As measured, Zr5Sn3 (P63/mcm) has a = 8.461 Å (Mn5Si3 type). At the HSE06 level, Zr5Sn3 in P6_3/mcm, #193 shows a length of lattice vector a of 8.490 angstrom and a cell parameter along the c axis of 5.772 angstrom.
When YGa (Cmcm) is measured, a = 4.302, b = 10.86, c = 4.073 Å (diffraction, on the paper's own axes). According to BLYP, YGa in Cmcm, #63 has a length of lattice vector a of 4.416 angstrom, a length of lattice vector b of 10.997 angstrom and a cell parameter along the c axis of 4.124 angstrom.
Experimentally, BaWO4 (I41/a) has a = 5.6, c = 12.639 Å (H0_4 type, tetragonal, X-ray diffraction). According to rVV10, scheelite-type BaWO4 in I41/a has a length of lattice vector a of 5.667 angstrom and a cell parameter along the c axis of 12.723 angstrom.
At the revTPSS level, beta-barium orthotitanate shows a length of lattice vector a of 6.134 angstrom, a length of lattice vector b of 7.681 angstrom, a cell parameter along the c axis of 11.865 angstrom and a β angle of 117.32 °.
Experiment gives IrS2 (Pnma) a = 19.791, b = 3.567, c = 5.624 Å (diffraction, on the paper's own axes). At the BEEF-vdW level, iridium(IV) sulfide (IrS2) in Pnma, #62 shows a length of lattice vector a of 20.131 angstrom, a length of lattice vector b of 3.611 angstrom and a cell parameter along the c axis of 5.708 angstrom.
Experiment gives Eu2ZnGe2OS6 (P-421m) a = 9.397, c = 6.159 Å (powder XRD). According to r2SCANh, Eu2ZnGe2OS6 in P-42_1m, #113 has a length of lattice vector a of 9.382 angstrom and a cell parameter along the c axis of 6.162 angstrom.
As measured, CoAl (Pm-3m) has a = 2.857 Å (CsCl type). According to HSE06, B2 cobalt aluminide has a length of lattice vector a of 2.877 angstrom.
Measurements on Ga2O3 (C2/m) find a = 4.982, c = 13.433 Å (298 K, on the paper's own axes). At the rev-vdW-DF2 level, monoclinic gallia shows a length of lattice vector a of 12.360 angstrom, a length of lattice vector b of 3.071 angstrom, a cell parameter along the c axis of 5.854 angstrom and a β angle of 103.77 °.
Experiment gives TiOs (Pm-3m) a = 3.077 Å (B2). According to r2SCAN, B2 TiOs in Pm-3m has a length of lattice vector a of 3.085 angstrom.
In experiments on Na2ZnSn2S6 (Fdd2), a = 12.951, b = 23.58, c = 7.285 Å (293 K, diffraction, on the paper's own axes). According to PBE+D3, Na2ZnSn2S6 in Fdd2, #43 has a length of lattice vector a of 12.975 angstrom, a length of lattice vector b of 23.377 angstrom and a cell parameter along the c axis of 7.199 angstrom.
When ZnGeN2 (Pna21) is measured, a = 6.44, b = 5.467, c = 5.191 Å (ordered orthorhombic, wurtzite-derived, Pna21 setting, x-ray diffraction, on the paper's own axes). According to revTPSS, orthorhombic zinc germanium nitride has a length of lattice vector a of 5.480 angstrom, a length of lattice vector b of 6.467 angstrom and a cell parameter along the c axis of 5.221 angstrom.
Experiment gives K2SO4 (Pnma) a = 7.478, b = 5.77, c = 10.071 Å (296 K, diffraction, on the paper's own axes). At the vdW-DF3-opt2 level, sulfate of potash (K2SO4) in Pnma, #62 shows a length of lattice vector a of 7.418 angstrom, a length of lattice vector b of 5.711 angstrom and a cell parameter along the c axis of 9.993 angstrom.
In experiments on AgInS2 (I-42d), a = 5.828, c = 11.19 Å (chalcopyrite, L.T., 298 K). At the rev-vdW-DF2 level, chalcopyrite AIS shows a length of lattice vector a of 5.892 angstrom and a cell parameter along the c axis of 11.370 angstrom.
Measurements on CuNb3O8 (P21/c) find a = 7.536 Å (powder X-ray diffraction, on the paper's own axes). According to vdW-DF-cx, CuNb3O8 in P2_1/c, #14 has a length of lattice vector a of 7.491 angstrom, a length of lattice vector b of 5.051 angstrom, a cell parameter along the c axis of 15.244 angstrom and a β angle of 107.37 °.
According to r2SCAN, Ba2B6O9(OH)4 in P2_1, #4 has a length of lattice vector a of 6.835 angstrom, a length of lattice vector b of 8.720 angstrom and a cell parameter along the c axis of 8.478 angstrom.
Experiment gives TiPt (Pmma) a = 4.55 Å (powder, X-ray diffraction, on the paper's own axes). According to BEEF-vdW, B19 TiPt has a length of lattice vector a of 4.647 angstrom, a length of lattice vector b of 2.787 angstrom and a cell parameter along the c axis of 4.888 angstrom.
Experimentally, MgAl2O4 (Fd-3m) has a = 8.08 Å (fcc, 298 K). According to r2SCAN+D3, magnesium aluminum oxide spinel in Fd-3m, #227 has a length of lattice vector a of 8.059 angstrom.
In experiments on NdTe2 (P4/nmm), a = 4.413, c = 9.026 Å (diffraction). At the BLYP level, neodymium ditelluride (NdTe2) in P4/nmm, #129 shows a length of lattice vector a of 4.629 angstrom and a cell parameter along the c axis of 9.360 angstrom.
As measured, TlI (Pm-3m) has a = 4.21 Å (CsCl type). At the B3LYP level, CsCl-type TlI in Pm-3m shows a length of lattice vector a of 4.399 angstrom.
As measured, Ba4Ag3Ge20 (Pm-3n) has a = 10.847 Å (clathrate type I, 298 K). At the PBEsol level, Ba4Ag3Ge20 in Pm-3n, #223 shows a length of lattice vector a of 10.804 angstrom.
As measured, Mo (Im-3m) has a = 3.147 Å (bcc, high-purity compact metal). At the vdW-DF3-opt2 level, Mo in Im-3m shows a length of lattice vector a of 3.145 angstrom.
At the SCAN level, alpha-disodium tetraborate shows a length of lattice vector a of 6.486 angstrom, a length of lattice vector b of 8.576 angstrom, a cell parameter along the c axis of 10.402 angstrom, an angle between the b and c axes of 93.13 °, a β angle of 94.82 ° and a unit cell angle ∠(a, b) of 90.59 °.
In the lab, TiCoSn (F-43m) shows a = 5.997 Å (diffraction). At the AM05 level, half-Heusler TiCoSn shows a length of lattice vector a of 5.868 angstrom.
In the lab, Sb2Se3 (Pnma) shows a = 11.781, b = 3.977, c = 11.631 Å (powder X-ray diffraction, on the paper's own axes). According to LAK, orthorhombic antimony(III) selenide has a length of lattice vector a of 12.572 angstrom, a length of lattice vector b of 4.059 angstrom and a cell parameter along the c axis of 12.531 angstrom.